Task: estimate the r2SCAN result for Ti5Zn2Ga5 (#12).
Answer: ρλ figure of merit along the worst transport axis 41.0 ×10⁻¹⁶ Ω m²

Q: What does r2SCAN give for BaMgGaAl2 (Imm2)?
A: The unscreened intraband plasma energy is 3.92 eV, the smallest principal Drude plasma energy ħω_p is 2.94 eV, the energy of the lowest plasmon mode is 11.53 eV, the α_s (opaque sample) is 44 %, the fraction of daylight transmitted by a 10-nm-thick film is 20 % and the hyperbolic spectral bandwidth Δ(ħω) is 0.00 eV.

Task: estimate the r2SCAN result for Ca2MgPt2In3 (#8).
Answer: real dielectric function ε_1(633 nm) -3.5 and Im(ε) at 633 nm 13

Task: estimate the r2SCAN result for NiRh3Ir (P-1).
Answer: theoretical energy band gap 0.00 eV

Task: estimate the r2SCAN result for La2Au5Zn5 (#47).
Answer: shortest Zn–Zn distance 2.69 angstrom, Au–Zn nearest-neighbor distance 2.70 angstrom and La–Au nearest-neighbor distance 3.08 angstrom

Task: estimate the r²SCAN+U+rVV10 result for InCrSbF6 (#1).
Answer: hole eff. mass (in-plane) 4.5 mₑ, hole DOS effective mass 2.8 mₑ, 300 K effective density of valence-band states N_V 1.1e+20 per cm³, energy offset ΔE to the next same-spin valence band 0.47 eV and energy distance to the opposite-spin VBM 0.72 eV

Q: What does r2SCAN give for FrH2I (#59)?
A: The r2SCAN band gap without spin-orbit coupling is 4.83 eV.

Task: estimate the r²SCAN+rVV10 result for Na2MgBr4 (#65).
Answer: splitting of the top two valence bands 0.00 eV

Q: What does r2SCAN give for Cd2PtPuO6 (#12)?
A: The electron effective mass along [010] is 23 mₑ and the m_e* (20° from [100]) is 25 mₑ.

Q: What does r2SCAN give for L10 NiCu (P4/mmm)?
A: The lightness (L*) is 82, the colour parameter a* is 0.00, the yellowness (b*) is 3 and the chroma C* is 3.

Task: estimate the r2SCAN result for Y3Pd2CuAl3 (P-62m).
Answer: electric field gradient (EFG) V_zz at yttrium nuclei -2.60 ×10²¹ V/m², asymmetry parameter η of the Y EFG tensor 0.37, electric field gradient (EFG) V_zz at palladium nuclei 12.5 ×10²¹ V/m², asymmetry parameter η of the Pd EFG tensor 0.00, magnitude of C_Q(Pd) 199 MHz and highest zero-field quadrupole resonance frequency of the Pd nuclei 59.7 MHz

Task: estimate the r²SCAN+rVV10 shifted to the HSE06 gap result for Cs3TlCu2Br8 (#164).
Answer: static refractive index n(0) 3.24, ε_inf 10.5, refractive index at a wavelength of 589 nm 0.35, optical anisotropy Δn in the long-wavelength limit 0.238, birefringence (λ = 589 nm) 0.086 and absorption threshold for vertical transitions at α = 1 μm⁻¹ 0.58 eV

Q: What does r2SCAN give for Hg3PF6 (#162)?
A: The Hg 5d orbital occupancy per atom is 10, the occupied Hg 5d band center relative to the Fermi level is -6.98 eV, the P 3p orbital occupancy per atom is 0.8, the occupied P 3p band center relative to the Fermi level is -8.55 eV, the F 2p orbital occupancy per atom is 5.6 and the occupied F 2p band center relative to the Fermi level is -5.41 eV.

Q: What does r2SCAN give for Nb2MoIr (#123)?
A: The Nb 4d orbital occupancy per atom is 4.1, the occupied Nb 4d band center relative to the Fermi level is -3.12 eV, the Mo 4d orbital occupancy per atom is 5.3, the occupied Mo 4d band center relative to the Fermi level is -2.55 eV, the Ir 5d orbital occupancy per atom is 7.8 and the occupied Ir 5d band center relative to the Fermi level is -3.94 eV.

Q: What does r2SCAN give for LiMgPdSn-type MnFeCoGa?
A: The average partial charge on manganese by Bader partitioning is 0.44 e, the average partial charge on iron by Bader partitioning is -0.06 e, the average partial charge on cobalt by Bader partitioning is -0.36 e and the average partial charge on gallium by Bader partitioning is -0.02 e.

Task: estimate the r2SCAN result for Ba2AgAu3Zn4 (P-4m2).
Answer: real dielectric function ε_1(633 nm) -11 and Im(ε) at 633 nm 15

Task: estimate the r2SCAN result for HfCuSn2 (#129).
Answer: shear modulus 42.8 GPa, elastic modulus 113 GPa, Poisson's ratio ν 0.32, ρ_calc 10.1 g/cm^3, bulk modulus B 105 GPa and universal elastic anisotropy index 0.24

Q: What does HSE06 give for Sr4PtTi3O12 (P4/m)?
A: The theoretical E_g^SOC is 2.66 eV.

Task: estimate the r²SCAN+rVV10 result for C9H18N2O3S (#4).
Answer: average Bader volume per C atom 7.8 Å3, average Bader volume per H atom 6.0 Å3, average Bader volume per O atom 16.9 Å3, average Bader volume per N atom 12.6 Å3 and average Bader volume per S atom 5.3 Å3

Q: What does r²SCAN+rVV10 give for Ca2Bi3 (#71)?
A: The Bi 6s orbital occupancy per atom is 1.9, the occupied Bi 6s band center relative to the Fermi level is -10.68 eV, the Bi 6p orbital occupancy per atom is 3.9 and the occupied Bi 6p band center relative to the Fermi level is -2.22 eV.

Task: estimate the r2SCAN result for Cm3Si2S8I (C2/c).
Answer: mean atomic basin volume of curium from Bader analysis 19.7 Å3, average Bader volume per Si atom 5.2 Å3, average Bader volume per S atom 26.9 Å3 and average Bader volume per I atom 43.7 Å3

Task: estimate the r²SCAN+rVV10 result for CsSbCl4F2 (P42/m).
Answer: band gap pressure coefficient -66.7 meV/GPa, theoretical bandgap volume deformation potential α_V 0.65 eV, theoretical direct band gap deformation potential ∂E_g,dir/∂ln V 0.65 eV and bulk modulus B 9.8 GPa

Task: estimate the r2SCAN result for NiAs-type aluminum monophosphide.
Answer: shear modulus 56.8 GPa, elastic modulus 146 GPa, Poisson's ratio ν 0.29, ρ_calc 3.01 g/cm^3, bulk modulus B 114 GPa and universal elastic anisotropy index 0.51
As measured, AlP (F-43m) has a bulk modulus of 95 GPa. As measured, AlP (cubic, F-43m) has a density of 2.4 g/cm³ (300 K).

Task: estimate the r2SCAN result for CsPdP4O12 (#4).
Answer: theoretical minimum direct band gap 1.33 eV

Task: estimate the r²SCAN+U result for Eu2MgNpO6 (#12).
Answer: magnetization M 1.50 μB/atom

Q: What does r2SCAN give for Gd2Co7 (#194)?
A: The V/N is 14.5 Å3/atom.
In experiments on Gd2Co7 (R-3m), the volume is 14.70 Å³/atom (diffraction).

Task: estimate the r2SCAN result for Rh4CuZn3 (#139).
Answer: bulk modulus B_0 198 GPa

Task: estimate the r²SCAN+U result for Cu3MgCr4O12 (Im-3).
Answer: Cu–O nearest-neighbor distance 1.87 angstrom, Cr–O nearest-neighbor distance 1.93 angstrom and Mg–O nearest-neighbor distance 2.53 angstrom

Q: What does r²SCAN+rVV10 give for C24H12Cl4FeO10S8 (#12)?
A: The heat of formation is -0.27 eV/atom.

Q: What does r2SCAN give for KVO2(HPO4) (#61)?
A: The effective mass of electrons along the crystallographic a axis is 1.9 mₑ.

Q: What does r2SCAN give for FrK2Ho(PO4)2 (P-3m1)?
A: The heat of formation is -2.81 eV/atom.

Q: What does r2SCAN give for Sr2Pt4InSn3 (P-4m2)?
A: The Pt–Sn nearest-neighbor distance is 2.63 angstrom, the Pt–In nearest-neighbor distance is 2.72 angstrom and the Sr–Pt nearest-neighbor distance is 3.49 angstrom.